Computed values

Crystal & Symmetry & System & Functional & Remark & Result & experimental value \\
\hline
coesite (SiO2) & C2/c & Bi substituting for Si (site 2 of 2), 1 in 8 & DFT-HSE06 & - & calculated largest eigenvalue gap in the neighborhood of the Fermi level 4.045 eV; calculated occupied-unoccupied gap 1.565 eV; net spin magnetization integrated over the cell 1 μB; largest atomic spin magnetic moment 0.239 μB & undoped SiO2 (amorphous): band gap = 8.9 eV (approximate) \\
Hf3S2Se3Te & Cm & neutral Te-on-Se antisite (site 1 of 3), 27-atom cell & r²SCAN+D3(BJ) & - & calculated largest eigenvalue gap in the neighborhood of the Fermi level 0.306 eV; calculated occupied-unoccupied gap 0.306 eV & - \\
Mg3Cd3STe5 & P3m1 & - & RS-DDH & - & calculated largest eigenvalue gap in the neighborhood of the Fermi level 1.657 eV; calculated occupied-unoccupied gap 1.657 eV & - \\
Y2Sc3In3N8 & Cmm2, #35 & - & DD-r²SCANH & - & calculated largest eigenvalue gap in the neighborhood of the Fermi level 2.559 eV; calculated occupied-unoccupied gap 2.559 eV & - \\
CdHgSeTe & P3m1, #156 & point defect Hg_{Te} (q = 0) (next to 1 Cd and 3 Hg), 32-atom cell & DFT-HSE06 & - & calculated largest eigenvalue gap in the neighborhood of the Fermi level 0.259 eV; calculated occupied-unoccupied gap 0.259 eV & - \\
KCrS2O8 & P-3, #147 & point defect Cl_{O} (4-fold site), 1 in 24 & evGW0@r²SCAN & - & calculated largest eigenvalue gap in the neighborhood of the Fermi level 3.591 eV; calculated occupied-unoccupied gap 3.591 eV & - \\
Cu2ZnSiS2Te2 & Fmm2, #42 & - & DFT-HSE06 & - & calculated largest eigenvalue gap in the neighborhood of the Fermi level 0.960 eV; calculated occupied-unoccupied gap 0.960 eV & - \\
MgCd6HgTe8 & Pm, #6 & point defect P_{Te} (site 7 of 8), 1 in 16 & DFT-HSE06 & - & calculated largest eigenvalue gap in the neighborhood of the Fermi level 1.308 eV; calculated occupied-unoccupied gap 0.000 eV & - \\
MgZn3S3Te & Pm, #6 & - & DD-r²SCANH & - & calculated largest eigenvalue gap in the neighborhood of the Fermi level 2.724 eV; calculated occupied-unoccupied gap 2.724 eV & - \\
InAlB2P4 & Pmm2 & Mg substituting for In, 1 in 4 & EV93 & doubtful: the k-points may have missed a band edge, or a crossing of bands & calculated largest eigenvalue gap in the neighborhood of the Fermi level 0.574 eV & - \\
RhTaO4 & P2/c & Pt substituting for Rh, 1 in 4 & DFT-HSE06 & - & calculated largest eigenvalue gap in the neighborhood of the Fermi level 1.757 eV; calculated occupied-unoccupied gap 0.000 eV & - \\
Ga5AlP6 & Pmm2, #25 & point defect Si_{P} (site 1 of 4), 1 in 12 & DFT (LDA) & - & calculated largest eigenvalue gap in the neighborhood of the Fermi level 0.982 eV; calculated occupied-unoccupied gap 0.000 eV & - \\
Ca4AsBiO & I4mm & H substituting for O, 1 in 5 & DFT-r2SCAN & - & calculated largest eigenvalue gap in the neighborhood of the Fermi level 1.200 eV; calculated occupied-unoccupied gap 0.176 eV & - \\
H2MnAsO5 & C2/c, #15 & point defect Li_{i} (q = 0), 36-atom cell & CAM-B3LYP & not the ground state; doubtful & calculated largest eigenvalue gap in the neighborhood of the Fermi level 3.426 eV & - \\
SnSiGe2 & C222, #21 & - & DFT-r2SCAN & - & calculated largest eigenvalue gap in the neighborhood of the Fermi level 0.595 eV; calculated occupied-unoccupied gap 0.595 eV & - \\
BaCeN2 & P63/mmc, #194 & point defect V_{Ce} (q = 0), 32-atom cell & PBEsol+SOC & doubtful: the moment doesn't fit the electron count, so bands are partly filled on this k-mesh & calculated largest eigenvalue gap in the neighborhood of the Fermi level 0.770 eV; calculated occupied-unoccupied gap 0.000 eV & - \\
chromic iodide & P-31m, #162 & point defect V_{I} (q = 0), 24-atom cell & HSE06+D3(BJ) & doubtful & calculated largest eigenvalue gap in the neighborhood of the Fermi level 0.570 eV & undoped CrI3 (C2/m): optical gap = 1.14 eV (single crystal, 300 K, transmittance and reflectance) \\
AgAl3As2Te2 & P-4m2 & - & DFT-HSE06 & - & calculated largest eigenvalue gap in the neighborhood of the Fermi level 1.572 eV; calculated occupied-unoccupied gap 1.572 eV & - \\
TlIn4I5 & C2/m, #12 & point defect V_{In} (q = 0) (site 2 of 2), 30-atom cell & DFT-r2SCAN & - & calculated largest eigenvalue gap in the neighborhood of the Fermi level 1.406 eV; calculated occupied-unoccupied gap 0.000 eV & - \\
In2GaP2As & I-4m2 & neutral In vacancy, 30-atom cell & DFT-HSE06 & - & calculated largest eigenvalue gap in the neighborhood of the Fermi level 0.451 eV; calculated occupied-unoccupied gap 0.000 eV & - \\
barium metavanadate & C222, #21 & point defect Nb_{V} (site 1 of 2), 1 in 6 & LDA+U & - & calculated largest eigenvalue gap in the neighborhood of the Fermi level 3.084 eV; calculated occupied-unoccupied gap 3.084 eV & - \\
GaAlNP & Cm, #8 & - & mBEEF & - & calculated largest eigenvalue gap in the neighborhood of the Fermi level 0.443 eV; calculated occupied-unoccupied gap 0.443 eV & - \\
rubidium calcium trifluoride & P4/mbm, #127 & - & DFT-r2SCAN & - & calculated largest eigenvalue gap in the neighborhood of the Fermi level 7.504 eV; calculated occupied-unoccupied gap 7.504 eV & RbCaF3 (perovskite, Pm-3m): band gap = 10.8 eV (impurity luminescence excitation spectrum) \\
Li2BeSiTe4 & I-4, #82 & point defect Na_{Li} (site 1 of 2), 1 in 8 & r²SCAN0 & - & calculated largest eigenvalue gap in the neighborhood of the Fermi level 3.040 eV; calculated occupied-unoccupied gap 3.040 eV & - \\